* FeCoNi2B2 (space group Fmm2, orthorhombic): DFT (PBE) volume 8.9 Å³ per atom
* wurtzite zinc monoxide: DFT (PBEsol) volume 11.9 Å³ per atom; vs observed: volume = 11.90 Å³/atom (293 K, diffraction)
* Sn2Si3GeN8 (space group Pm, monoclinic): PET-MAD-S 1.6 (machine-learned potential) volume 12.5 Å³ per atom
* MgZnBiSbN4 (space group I-4m2, tetragonal): MACE-MPA-0 (machine-learned potential) volume 13.1 Å³ per atom
* Nb3Sn (space group Pm-3m): PET-OMat-S (machine-learned potential) volume 19.0 Å³ per atom; vs observed: Nb3Sn (Pm-3n): volume = 18.49 Å³/atom (diffraction)
* LiNbO3 (space group C2/m): DFT (PBE) volume 12.6 Å³ per atom; vs observed: LiNbO3 (R3c): volume = 10.62 Å³/atom (293 K, diffraction)
* bismuth oxyselenide (space group I4/mmm, tetragonal): PET-OMat-S (machine-learned potential) volume 19.1 Å³ per atom; vs observed: volume = 18.49 Å³/atom (diffraction)
* Hf2SSe2Te (space group Pm, monoclinic): rev-vdW-DF2 volume 25.7 Å³ per atom